Computed values

Formula; Symmetry; Case; Method; Remark; Maximum zone-center phonon frequency (no LO-TO splitting) [cm⁻¹]; expt.
tetragonal Y₂VSbO₈; I4̄m2; -; r2SCAN meta-GGA; without LO-TO splitting; 892; -
cubic Cd₃GeN; Pm3̄m; keeping the Mg₃GeN lattice; DFT (PBEsol); without LO-TO splitting; 585; -
tetragonal TaVCrRu; P4mm; -; r2SCAN meta-GGA; without LO-TO splitting; 343; -
ZrGeO4; I41/a; +0.75% biaxial strain in the (001) plane; rigid-ion Morse (force field); without LO-TO splitting; 886; unstrained ZrGeO4 (I41/a): highest zone-centre phonon 802 cm⁻¹ (powder, Raman spectroscopy)
tetragonal Na₂MoOF₅; I4mm; -; DFT (PBEsol); without LO-TO splitting; 941; -
rhombohedral LaYBi₂; R3̄m; biaxial ε∥ = -1%, (101̄0) plane; DFT (PBEsol); without LO-TO splitting; 160; -
γ-InSe; R3m; -3% uniaxial strain along [1-100]; CHGNet 0.3.0+D3(BJ) (machine-learned potential); without LO-TO splitting; 167; unstrained InSe (gamma (layered), R3m): highest zone-centre phonon 227 cm⁻¹ (Raman)
monoclinic TiNb₅; C2/m; -; PET-OMat-S (machine-learned potential); without LO-TO splitting; 189; -
chalcopyrite CuBSe₂; -; +1.5% (001) biaxial strain, out-of-plane dimension fixed; r2SCAN meta-GGA; without LO-TO splitting; 561; -
Tl2Pb2S3; C2/m; -; r2SCAN+rVV10; without LO-TO splitting; 251; -
monoclinic Zn₃Hg₃Se₂S₄; Cm; -; Stillinger-Weber (force field); without LO-TO splitting; 423; -
rhombohedral MgPb₃Se₃Te; R3m; keeping the CdPb₃Se₃Te lattice; GFN1-xTB (tight binding); without LO-TO splitting; 200; -